DFT results

EAM (force field) predicts that intermetallic TiPd$_{7}$ (#225) has a volume of 15.2 A^3/atom.
LDA gives Tl$_{2}$Ga$_{2}$STe$_{3}$ (#156) a bulk elastic modulus of 29 GPa.
PBEsol+DMFT predicts that intermetallic ZrTiPt (#129) has a long-time d-shell moment in the paramagnet (maximum over sites) of 0.067 μ_B, a maximum instantaneous local moment of a d shell of 1.629 μ_B and a quasiparticle mass enhancement factor m*/m$_{b}$ of 1.075.
HSE06 predicts that ordered BeSe$_{0.4}$Te$_{0.6}$ (#119) has a theoretical VBM–CBM gap of 2.64 eV.
r2SCAN+rVV10 predicts that lead(II) oxalate (#15) (lattice fixed to that of SnC$_{2}$O$_{4}$) has a lowest ω$_{opt}$(Γ) (< 0 if imaginary) of 56.59 cm⁻¹.
HSE06 gives intermetallic IrIn$_{2}$ (#140) a bulk elastic modulus of 81 GPa.
r2SCAN predicts that In$_{7}$AsSb$_{6}$ (#160) (remark: metallic, and in good metals electrons carry most of the heat; the lattice part leaves out scattering by electrons, so may be too high) has a lowest ω$_{opt}$(Γ) (< 0 if imaginary) of 21.11 cm⁻¹, an isotropic average of the lattice thermal conductivity tensor at 300 K of 10.69 W/m-K, a κ$_{ph}$(300 K) perpendicular to the c axis of 11.04 W/m-K, a κ$_{L}$,c(300 K) of 9.993 W/m-K and an orientation-averaged phonon thermal conductivity at 300 K for isotopically pure material of 10.74 W/m-K.
PET-OMat-S (machine-learned potential) gives In3AlP2As2 (R3m) a lowest ω$_{opt}$(Γ) (< 0 if imaginary) of 38.95 cm⁻¹.
WC predicts that Ti3Sn (Pm-3m) (-0.5% uniaxial strain along [111]) has a density of states within about 0.2 eV of the Fermi energy of 1.496 states/eV per atom.
r2SCAN+D3(BJ) gives Zr$_{3}$TiP$_{2}$Te$_{4}$ (#6) a mean bond length between the Te site and its 3 nearest neighbours of 2.868 Å.
LDA gives intermetallic BaSr$_{3}$Pt$_{4}$Ni$_{4}$ (#25) (remark: doubtful: it includes the strain energy of another functional's geometry) a ΔH$_{f}$ of -0.47 eV atom⁻¹.
r2SCAN gives AgInGeTeS$_{3}$ (#1) a direction-averaged optical dielectric constant of 6.506 and a n$_{avg}$ (long-wavelength limit, mean over directions) of 2.551.
As measured, NiCo (alloy, Fm-3m) has an ordered moment of 1.8 μB (for Co, neutron diffuse scattering). PBEsol gives NiCo (Fddd) (remark: doubtful: it relaxed to a cell whose proportions differ from the given one's by over 8%) a density of states within about 0.4 eV of the Fermi energy of 1.156 states/eV per atom, a spin polarization near E$_{F}$ of -66.81 %, an ω$_{max}$(Γ) of the simulation cell of 294.9 cm⁻¹ and a largest local spin magnetic moment μ$_{spin}$ of 1.700 μ_B.
PBEsol gives MgCdMn$_{4}$Te$_{6}$ (magnesium cadmium manganese telluride) (#156) (remark: not the ground state) a bulk elastic modulus of 39 GPa.
HSE06 predicts that GeMoTe3 (R-3) (remark: doubtful) has a theoretical VBM–CBM gap of 0.54 eV.
LDA predicts that CsFeF$_{6}$ (cesium iron fluoride) (#166) has a volume of 15.1 A^3/atom.